crystal & space group & method & remark & volume per atom [Å3/atom] & expt. \\
\hline
Hg4SSe3Te4Zn4 & #6 & PET-MAD-S 1.6 (machine-learned potential) & - & 28.4 & - \\
As3Ga5P2 & #44 & MACE-MPA-0 (machine-learned potential) & - & 22.5 & - \\
CdS4TeZn4 & #160 & Stillinger-Weber (force field) & - & 22.6 & - \\
AlGaHf4Zr2 & #25 & PET-OMat-S (machine-learned potential) & - & 21.0 & - \\
Cs3O4Rb5 & #8 & r2SCAN & doubtful: it relaxed to a cell whose proportions differ from the given one's by over 8% & 31.2 & - \\
O5PV & #12 & PBE+U & - & 12.2 & O5PV (Pnma): volume = 11.87 Å³/atom (diffraction) \\
Cd2O4Sn & #55 & PBE & - & 13.1 & volume = 12.51 Å³/atom (diffraction) \\
O1-NiO2 & #164 & LDA & - & 9.0 & - \\